{"formula": "ordered Si₀.₂₅Ge₁.₇₅Mo", "sg": "Pm", "case": "biaxially strained by -0.5% in the (001) plane", "xc": "PBEsol", "volume per atom [Å^3/atom]": 15.1}
{"formula": "Hf2MoCN2", "sg": "P3m1", "xc": "PBE", "volume per atom [Å^3/atom]": 11.5}
{"formula": "LaMgMoO₆Tl", "sg": "F4̄3m", "xc": "PET-OMat-S+D3(BJ) (machine-learned potential)", "volume per atom [Å^3/atom]": 12.6}
{"formula": "AlAsIn₂Sb₂", "sg": "P3m1", "case": "at 2 GPa", "xc": "PBEsol", "volume per atom [Å^3/atom]": 29.5}
{"formula": "Y2Sc3N5", "sg": "C2/m", "xc": "PET-MAD-S 1.6 (machine-learned potential)", "volume per atom [Å^3/atom]": 12.7}
{"formula": "B4 MgSe", "xc": "PBEsol", "volume per atom [Å^3/atom]": 26.1}
{"formula": "Li₂Se", "sg": "Fm3̄m", "xc": "LDA", "volume per atom [Å^3/atom]": 16.8, "experiment": "volume = 18.05 Å³/atom (diffraction)"}
{"formula": "HgRu₂Si", "sg": "P4/mmm", "case": "uniaxially strained by +2.4% along [110]", "xc": "PET-MAD-S 1.6 (machine-learned potential)", "volume per atom [Å^3/atom]": 14.7}
{"formula": "AuGa₂", "sg": "I4/mcm", "xc": "PET-MAD-S 1.6 (machine-learned potential)", "remark": "doubtful: it relaxed to a cell whose proportions differ from the given one's by over 8%", "volume per atom [Å^3/atom]": 17.8, "experiment": "AuGa2 (Fm-3m): volume = 18.57 Å³/atom (diffraction)"}
{"formula": "ordered GaTe₀.₅Se₀.₂₅S₀.₂₅", "sg": "P3m1", "xc": "PET-OMAD-S+D3(BJ) (machine-learned potential)", "volume per atom [Å^3/atom]": 24.7}
{"formula": "marcasite FeS₂", "xc": "SevenNet-0 (machine-learned potential)", "volume per atom [Å^3/atom]": 13.6, "experiment": "volume = 13.61 Å³/atom (diffraction)"}
{"formula": "Al₂GaSb₃", "sg": "P3m1", "xc": "MACE-MPA-0+D3(BJ) (machine-learned potential)", "volume per atom [Å^3/atom]": 28.9}
{"formula": "CdNSbSi", "sg": "P3m1", "case": "at 1 GPa", "xc": "LDA", "volume per atom [Å^3/atom]": 20.0}
{"formula": "C₂SiZr", "sg": "P6₃mc", "xc": "LDA", "volume per atom [Å^3/atom]": 12.9}
{"formula": "PbSnSTe", "sg": "Pmm2", "xc": "PBE", "volume per atom [Å^3/atom]": 32.2}
{"formula": "ordered Hf₀.₅Ti₀.₅GeSi", "sg": "C2", "xc": "SevenNet-0 (machine-learned potential)", "volume per atom [Å^3/atom]": 16.0}
{"formula": "lepidocrocite (FeHO₂)", "sg": "Cmcm", "xc": "PET-OMat-S (machine-learned potential)", "remark": "not the ground state; doubtful: the cell's symmetry or starting geometry may have kept it from a lower structure", "volume per atom [Å^3/atom]": 9.1, "experiment": "volume = 9.26 Å³/atom (diffraction)"}
{"formula": "CuAu-ordered Ga2PAs", "sg": "P-4m2", "xc": "GFN1-xTB (tight binding)", "volume per atom [Å^3/atom]": 23.2}
{"formula": "GeP₄Si₂", "sg": "P2₁/m", "case": "biaxially strained by -1.2% in the (100) plane", "xc": "PBEsol", "volume per atom [Å^3/atom]": 21.7}
{"formula": "CNNbZr", "sg": "P4/mmm", "case": "P4/mmm ordering, 33% unlike pairs", "xc": "PBE", "volume per atom [Å^3/atom]": 11.8}
{"formula": "HfNb", "sg": "Cm", "xc": "PET-MAD-S 1.6 (machine-learned potential)", "volume per atom [Å^3/atom]": 20.2}
{"formula": "AsLi₂MgO₈PSr", "sg": "P3", "xc": "MACE-MPA-0 (machine-learned potential)", "volume per atom [Å^3/atom]": 11.6}
{"formula": "Al₂In₃N₇Y₂", "sg": "R3m", "xc": "PET-OMAD-S+D3(BJ) (machine-learned potential)", "volume per atom [Å^3/atom]": 11.6}
{"formula": "GaAlP2", "sg": "R3m", "case": "-3.6% biaxial strain in the (0001) plane", "xc": "GFN1-xTB (tight binding)", "volume per atom [Å^3/atom]": 20.8}
{"formula": "Ru2IrCo", "sg": "P3m1", "case": "+2% biaxial strain in the (0001) plane", "xc": "MACE-MPA-0 (machine-learned potential)", "volume per atom [Å^3/atom]": 13.8}
{"formula": "O₆SnWYb", "sg": "P4mm", "xc": "PET-OMat-S (machine-learned potential)", "volume per atom [Å^3/atom]": 14.0}
{"formula": "CaPbF4", "sg": "R-3m", "xc": "PBE", "volume per atom [Å^3/atom]": 16.0}
{"formula": "AlAs₃GaIn", "sg": "P3m1", "xc": "PBEsol", "volume per atom [Å^3/atom]": 24.6}
{"formula": "FePd", "sg": "Pm3̄m", "case": "at 7.5 GPa", "xc": "PBE", "volume per atom [Å^3/atom]": 13.6}
{"formula": "Ni₅PtSi₃", "sg": "Amm2", "case": "biaxially strained by +1.2% in the (001) plane", "xc": "PBEsol", "volume per atom [Å^3/atom]": 11.7}
{"formula": "Ti5C2N3", "sg": "I4/mmm", "case": "+1.5% uniaxial strain along [001]", "xc": "GFN1-xTB (tight binding)", "volume per atom [Å^3/atom]": 9.5}
{"formula": "As₂CuI₂Ir", "sg": "P2₁/c", "case": "at 8 GPa", "xc": "PBE+D3(BJ)", "volume per atom [Å^3/atom]": 19.7}